Computed values

| Crystal | Symmetry | System | expt. | Method | Cell volume per atom [Å^3/atom] |
|---|---|---|---|---|---|
| dreyerite (BVO) | - | - | volume 14.63 Å³/atom (diffraction) | r2SCANh | 14 |
| ScW12Mo11O48 | Cmmm | - | - | r2SCAN+U | 12 |
| Tl4GeS4 | Cc | - | volume 27.51 Å³/atom (diffraction) | r²SCAN | 29 |
| ordered AgCd0.5Zn1.5GaS4 | P1 | - | - | r2SCAN+rVV10 | 21 |
| BiPb15Te16 | Im-3m | - | - | HSEsol | 33 |
| Ni3Ta2S8 | Pbam | - | volume 18.10 Å³/atom (diffraction) | r2SCAN+rVV10 | 18 |
| TiU8Sb8Te7 | I4mm | - | - | r2SCAN+rVV10 | 29 |
| Ti4N5 | I4/m | - | - | r²SCAN | 10 |
| ordered AgIn0.5Al0.5Se2 | I-4 | - | - | HSE06 | 26 |
| Sn3Ag3Ge2P6 | I-43m | - | - | r²SCAN | 22 |
| ScNbSb | I4/mmm | - | - | r2SCAN+rVV10 | 21 |
| thortveitite-type scandium disilicate | - | non-spin-polarized | Sc2Si2O7 (C2/m): volume 11.47 Å³/atom (diffraction) | r²SCAN | 12 |
| Sb4BO16PS2 | Cm | non-spin-polarized | - | vdW-DF-cx | 14 |
| LiGaPO4F | P-1 | - | - | r²SCAN | 10 |
| Pa2Pb2O7 | Fd-3m | - | - | r²SCAN | 17 |
| Mg3CaO4 | Cmmm | - | - | r2SCAN0 | 10 |
| sulvanite-type copper tantalum telluride | - | - | - | HSE06 | 27 |
| Au3Rh2Y3 | P-62m | - | - | r²SCAN | 21 |
| Mg4Bi2O9 | P3c1 | - | - | HSE06 | 11 |
| MgZrB2O6 | R-3 | - | - | HSE06 | 10 |
| Ir6Sc17LaO36 | P1 | - | - | r2SCANh | 12 |
| Bi2RhLa5 | Pnma | - | - | r2SCAN+rVV10 | 32 |
| pyrochlore V2Tm2O7 | - | - | - | r²SCAN | 11 |
| Os2Mn3Si3 | P63/mcm | - | - | r²SCAN | 14 |
| Hf3SiO8 | P-43m | - | - | r²SCAN | 10 |
| MoCrCa2O6 | C2/m | - | - | r2SCAN+U | 11 |
| Ga2Se5 | P-1 | - | - | r2SCAN+rVV10 | 26 |
| o-holmium manganite | - | - | HoMnO3 (P63cm): volume 12.43 Å³/atom (diffraction) | r2SCAN+rVV10 | 11 |
| La2(CN2)3 | C2/m | no spin | - | r2SCAN+rVV10 | 15 |
| Hf2SiAs3 | P-4m2 | - | - | r²SCAN | 18 |
| Ti4MoC5 | I4/m | - | - | r²SCAN | 10 |
| Tb2Ni12Ge7 | P-6 | - | - | r²SCAN | 14 |